Calculated properties

* tetragonal Sc<sub>2</sub>AlN<sub>3</sub> (space group I4/mmm, tetragonal): DFT (PBEsol) volume 10.4 Å³ per atom
* rhombohedral Mo<sub>3</sub>Sb<sub>2</sub> (space group R-3m, rhombohedral): r2SCAN meta-GGA volume 19.6 Å³ per atom
* orthorhombic Ti<sub>3</sub>TaAl<sub>8</sub> (space group Imm2, orthorhombic), -1% biaxial strain in the (010) plane: PET-OMat-S (machine-learned potential) volume 15.8 Å³ per atom
* wurtzite BeTe: PBE+SOC volume 22.5 Å³ per atom
* trigonal SiSSe (space group P3m1, trigonal): rev-vdW-DF2 volume 20.0 Å³ per atom
* tetragonal Cs<sub>2</sub>SrV<sub>4</sub>O<sub>12</sub> (space group P4/mmm, tetragonal), at 6 GPa: MACE-MPA-0 (machine-learned potential) volume 17.8 Å³ per atom [experiment: Cs2SrV4O12 (P4/mmm) at ambient pressure: volume = 18.41 Å³/atom (diffraction)]
* monoclinic Zn<sub>2</sub>GeP<sub>2</sub>Cl<sub>2</sub> (space group C2, monoclinic): PET-OMat-S+D3(BJ) (machine-learned potential) volume 22.1 Å³ per atom
* cubic Cs<sub>2</sub>AgInBr<sub>6</sub>: PET-OMAD-S (machine-learned potential) volume 32.5 Å³ per atom